DFT results

We ran DFT (PBE) on Hf_Ti (12-fold site) in Rh₅Ti₃ (Pbam) (16.7% Hf doping) and found that its unit-cell parameter a is 5.451 Å, its b is 10.58 Å, its lattice parameter c is 4.137 Å, its mean dopant-site bond length (CN = 12) is 2.830 Å and its lattice volume change on a per-atom basis is 1.953 %. When AlB2-type YB₂ is calculated with DFT (PBEsol), the unit-cell parameter a is 3.274 Å and the lattice parameter c is 3.821 Å. In the lab, it shows a = 3.298, c = 3.843 Å (hexagonal). We ran PBE+D3(BJ) on InS (P63/mmc) and found that its unit-cell parameter a is 3.884 Å, its lattice parameter c is 16.16 Å, its mass per unit volume is 4.621 g/cm^3, its average nearest-neighbor distance is 2.535 Å and its mean layer spacing is 8.079 Å. Measurements on InS (orthorhombic, Pnnm) find a density of 5.2 g/cm³ (298 K). We ran DFT (PBEsol) on Sn_Sb (13-fold site) in Ag₃Co₃Sb₂ (P4mm) (25% Sn doping) and found that its unit-cell parameter a is 3.954 Å, its lattice parameter c is 7.949 Å, its mean dopant-site bond length (CN = 13) is 2.890 Å and its lattice volume change on a per-atom basis is -0.490 %. We ran DFT (PBEsol) on Y substituting for La (next to 2 In, 2 La, 12 Ru and 4 Si) in La2Ru6InSi3 (Pmm2) (1 in 4) and found that its unit-cell parameter a is 3.691 Å, its b is 5.573 Å, its lattice parameter c is 9.984 Å, its mean dopant-site bond length (CN = 20) is 3.424 Å and its lattice volume change on a per-atom basis is -1.323 %. When NaMo3Se3 (P63/m) is calculated with DFT (PBEsol), the unit-cell parameter a is 8.598 Å, the lattice parameter c is 4.463 Å, the mass per unit volume is 6.368 g/cm^3, the average nearest-neighbor distance is 2.684 Å and the minimum interatomic distance is 2.598 Å. Experimentally, it has a = 8.65 Å. When NbTa₂Ge₆ (C222) is calculated with DFT (PBEsol), the unit-cell parameter a is 4.937 Å, the b is 8.551 Å, the lattice parameter c is 6.753 Å, the mass per unit volume is 10.38 g/cm^3, the average nearest-neighbor distance is 2.657 Å and the minimum interatomic distance is 2.652 Å. We ran DFT (PBEsol) on N_O in NiO (R3̄m) (1 of 14 replaced) and found that its unit-cell parameter a is 2.916 Å, its lattice parameter c is 7.075 Å, its mean dopant-site bond length (CN = 6) is 1.951 Å and its lattice volume change on a per-atom basis is -0.677 %. We ran DFT (r2SCAN) on Mg substituting for Zn (next to 3 S and 1 Se) in Zn2SSe (R3m) (1 in 14) and found that its unit-cell parameter a is 3.923 Å, its lattice parameter c is 19.22 Å, its mean dopant-site bond length (CN = 4) is 2.483 Å and its lattice volume change on a per-atom basis is 1.082 %. When NaN₃ (C2/m) is calculated with DFT (PBEsol) (remark: doubtful), the unit-cell parameter a is 6.227 Å and the lattice parameter c is 5.340 Å. Measurements on it find a = 6.211, b = 3.658, c = 5.323 Å (on the paper's own axes). We ran DFT (PBEsol) on Bi substituting for Co in MgCoO2 (R-3m) (14.3% Bi) and found that its unit-cell parameter a is 2.991 Å, its lattice parameter c is 15.17 Å, its mean dopant-site bond length (CN = 6) is 2.300 Å and its lattice volume change on a per-atom basis is 6.969 %. When Cd₃SeS₂ (Imm2) is calculated with DFT (r2SCAN), the unit-cell parameter a is 4.216 Å, the b is 12.65 Å, the lattice parameter c is 5.958 Å, the mass per unit volume is 5.019 g/cm^3, the average nearest-neighbor distance is 2.562 Å and the minimum interatomic distance is 2.546 Å. We ran PBE+D3(BJ) on Cl_S in 2H-MoS₂ (P6₃/mmc) (doped at 1 in 16, biaxially strained by +3.6% in the (0001) plane) and found that its unit-cell parameter a is 3.261 Å, its lattice parameter c is 11.93 Å, its mean dopant-site bond length (CN = 3) is 2.526 Å and its lattice volume change on a per-atom basis is 0.044 %. We ran DFT (PBE) on Zn_Mg (next to 6 Cd and 6 Mg) in CdMg₂ (Cmcm) (1 of 24 replaced) and found that its unit-cell parameter a is 3.233 Å, its b is 16.05 Å, its lattice parameter c is 5.012 Å, its mean dopant-site bond length (CN = 12) is 3.103 Å and its lattice volume change on a per-atom basis is -0.722 %. When Ba2NbSnO6 (P4/mmm) is calculated with DFT (PBEsol), the unit-cell parameter a is 4.142 Å, the lattice parameter c is 8.328 Å, the mass per unit volume is 6.768 g/cm^3, the average nearest-neighbor distance is 2.212 Å and the average distance from Nb to its 6 nearest neighbors is 2.037 Å. When B substituting for Si (site 1 of 5) in SnSi5 (P3m1) (1 in 20) is calculated with DFT (PBE), the unit-cell parameter a is 3.922 Å, the lattice parameter c is 9.824 Å, the mean dopant-site bond length (CN = 4) is 2.188 Å and the lattice volume change on a per-atom basis is -4.119 %. When ZnLi₇Si₄ (R3m) (dopants on nearby sites) is calculated with DFT (PBEsol), the unit-cell parameter a is 8.582 Å, the lattice parameter c is 18.06 Å and the closest separation of the Zn atom pair is 3.486 Å. When CuNa₂P (Cmcm) is calculated with DFT (PBEsol), the unit-cell parameter a is 8.634 Å, the b is 6.885 Å and the lattice parameter c is 5.180 Å. In experiments on it, a = 8.67, b = 6.98, c = 5.3 Å (on the paper's own axes). We ran DFT (r2SCAN) on Br_O (next to 2 Ta and 1 W) in WTaO₄ (Cmmm) (6.25% Br doping) and found that its unit-cell parameter a is 7.256 Å, its b is 6.898 Å, its lattice parameter c is 2.898 Å, its mean dopant-site bond length (CN = 3) is 2.491 Å and its lattice volume change on a per-atom basis is 5.604 %. We ran rVV10 on SnBiSbS4 (R3m) and found that its unit-cell parameter a is 4.064 Å, its lattice parameter c is 38.08 Å, its mass per unit volume is 5.285 g/cm^3, its average nearest-neighbor distance is 2.805 Å and its average distance from Sn to its 6 nearest neighbors is 2.906 Å. We ran DFT (r2SCAN) on Ga_Si in AlBaSi (P6̄m2) (25% Ga doping) and found that its unit-cell parameter a is 4.349 Å, its lattice parameter c is 5.196 Å, its mean dopant-site bond length (CN = 3) is 2.508 Å and its lattice volume change on a per-atom basis is 1.900 %. We ran DFT (PBEsol) on B_Ge (next to 6 Te) in SnGe₂SeTe₂ (P3m1) (12.5% B doping) and found that its unit-cell parameter a is 4.124 Å, its lattice parameter c is 10.60 Å, its mean dopant-site bond length (CN = 6) is 2.974 Å and its lattice volume change on a per-atom basis is -0.586 %. We ran DFT (PBEsol) on Co substituting for Cu in NiCu (P-6m2) (5.56% Co) and found that its unit-cell parameter a is 2.471 Å, its lattice parameter c is 4.083 Å, its mean dopant-site bond length (CN = 12) is 2.468 Å and its lattice volume change on a per-atom basis is -0.059 %. When B1 LiF is calculated with DFT (r2SCAN), the unit-cell parameter a is 3.990 Å, the mass per unit volume is 2.712 g/cm^3, the average nearest-neighbor distance is 1.995 Å and the minimum interatomic distance is 1.995 Å. When LiF (Fm-3m) is measured, a = 4.026 Å (cubic, 298 K, asymmetric X-ray film method) and the density is 2.6 g/cm³ (rock-salt).